Simulation summary

## TiZrCN in P4/mmm, uniaxial [100] strain of +1.5%
GGA-PBEsol results
remark: without LO-TO splitting
maximum zone-center phonon frequency (no LO-TO splitting): 606 1/cm

## Hf$_2$PdH$_2$ in I4/mmm, -1.5% biaxial strain parallel to (001)
SevenNet-l3i5 (machine-learned potential) results
E$_{strained}$ − E$_{unstrained}$: 1.238 meV per atom
mean in-plane stress σ$_∥$ (positive = tensile): -1.047 GPa

## TaTi$_4$C$_5$ in R$\bar{3}$m
GGA-PBEsol results
lattice parameter a: 3.066 Å
lattice parameter c: 37.37 Å
density: 7.082 g/cm3
average distance from each atom to its closest neighbor: 2.157 Å
shortest center-to-vertex distance in the C coordination polyhedron: 2.143 Å
longest C bond length in the first coordination shell: 2.189 Å

## TiSi in Cmmm
RPBE results
average DOS within approximately ±0.2 eV of the Fermi level: 0.581 states/eV per atom

## BaMn$_3$Cr$_4$O$_{12}$ in Im$\bar{3}$
PBE+U results
E$_{form}$: -2.27 eV atom⁻¹

## Na$_6$Ni$_2$O$_5$ in P4$_2$/mnm
PBE+U results
maximum local spin moment: 1.580 μ_B

## Cd2SeTe in P3m1
GW (G₀W₀@PBE) results
calculated energy gap: 0.73 eV

## FeCo2Ni3 in P2/m, +1.5% biaxial strain in the (001) plane, other dimensions held
EAM (force field) results
E$_{strained}$ − E$_{unstrained}$: 6.157 meV per atom
mean in-plane stress σ$_∥$ (positive = tensile): 5.575 GPa

## Li$_2$CdSnS$_4$ in Pmn2$_1$, +3.6% biaxial strain parallel to (001), zero out-of-plane strain
rev-vdW-DF2 results
hole effective mass (harmonic mean over directions): 0.603 m_e

## In3GaP4 in R3m
MACE-MPA-0 (machine-learned potential) results
volume: 25.3 Å³/atom

## Fe$_3$CoPt$_3$Ni$_5$ in Pmm2
MACE-MPA-0 (machine-learned potential) results
E$_{form}$: -0.15 eV atom⁻¹

## Pb$_3$ZnS$_2$Se$_2$ in Cm
r2SCAN+rVV10 results
volume: 30.7 Å³/atom

## Ga$_3$P$_2$Sb in P3m1, at the lattice parameters of In$_3$P$_2$Sb
DFT-LDA results
average distance from each atom to its closest neighbor: 2.535 Å
mean distance between the gallium site and the 4 closest atoms: 2.620 Å

## CdBiO$_2$Cl in P2$_1$/m, uniaxial [001] strain of +0.5%
PBE+D3(BJ) results
volume: 19.1 Å³/atom
experiment: unstrained CdBiO2Cl (P21/m): volume 18.65 Å³/atom (293 K, diffraction)

## TiSnSe$_4$ in P2/m
DFT-LDA results
D(E$_F$): 0.334 states/eV per atom

## CrPS$_4$ in C2/m, -2.25% biaxial strain parallel to (001), zero out-of-plane strain
RPBE results
net magnetization: 0.50 μ_B/atom

## La2Ag3Pd3Al4 in Amm2, -2.4% biaxial strain in the (100) plane, other dimensions held
GGA-PBE results
average DOS within approximately ±0.4 eV of the Fermi level: 0.511 states/eV per atom
E$_{strained}$ − E$_{unstrained}$: 15.67 meV per atom
mean in-plane stress σ$_∥$ (positive = tensile): -5.654 GPa

## PdPtNi$_2$ in Pmm2
GGA-PBEsol results
volume: 12.8 Å³/atom

## Bi$_4$SeTe$_5$, two-dimensional (2D) nanosheet, uniaxial ΔL/L$_0$ = +1.2% along the in-plane direction orthogonal to a shortest lattice vector
GGA-PBEsol results
E$_{strained}$ − E$_{unstrained}$: 0.742 meV per atom
2D uniaxial stress σ (positive in tension): 0.637 N/m

## Al$_2$SbPO$_8$ in P222
PBE+D3(BJ) results
remark: doubtful
hole effective mass (harmonic mean over directions): 3.663 m_e

## Cs$_3$ZnBr$_5$ in I4/mcm, -4.5% biaxial strain parallel to (001), zero out-of-plane strain
HSE06@PBE results
calculated energy gap: 5.05 eV

## chalcopyrite MgSiN2 in I-42d
GGA-PBEsol results
lattice parameter a: 4.609 Å
lattice parameter c: 7.994 Å
density: 3.146 g/cm3
average distance from each atom to its closest neighbor: 1.840 Å
shortest center-to-vertex distance in the Mg coordination polyhedron: 2.096 Å
longest Mg bond length in the first coordination shell: 2.096 Å
experiment: MgSiN2 (Pna21): density 3.12 g/cm³ (X-ray density, X-ray powder diffraction)

## LaSc2FeO6 in R3
GGA-PBEsol results
net magnetization: 0.50 μ_B/atom

## delta-MoN in P63mc
r2SCAN+D3(BJ)+SOC results
calculated energy gap: 0.00 eV
experiment: band gap 0 eV (a metal, no gap)

## CdHfSi$_2$O$_7$ in C2
MACE-MPA-0 (machine-learned potential) results
volume: 12.6 Å³/atom

## wurtzite GaP in P6$_3$mc, +2.4% strain along the [11$\bar{2}$0] axis, no transverse cell relaxation
GGA-PBE results
calculated min. direct gap: 1.045 eV
experiment: GaP (wurtzite, P63mc): band gap 2.13 eV (nanostructure, 4 K)

## BaVFeO$_4$ in Cm
r²SCAN results
net magnetization: 0.00 μ_B/atom

## Ag$_2$BiGaO$_4$ in P$\bar{3}$m1
GW (G₀W₀@PBE) results
calculated energy gap: 1.29 eV

## HgZnS$_2$ in P3m1
PBE+D3(BJ) results
remark: without LO-TO splitting
maximum zone-center phonon frequency (no LO-TO splitting): 325 1/cm

## LaYAl$_2$O$_6$ in P4/mmm, uniaxial [001] strain of +1.6%
GGA-PBEsol results
remark: without LO-TO splitting
maximum zone-center phonon frequency (no LO-TO splitting): 793 1/cm

## LaCrGe$_3$ in P6$_3$/mmc, non-spin-polarized
PW91 results
average DOS within approximately ±0.2 eV of the Fermi level: 0.725 states/eV per atom

## Al$_4$N$_3$P in P$\bar{4}$3m
optB88-vdW results
calculated energy gap: 0.00 eV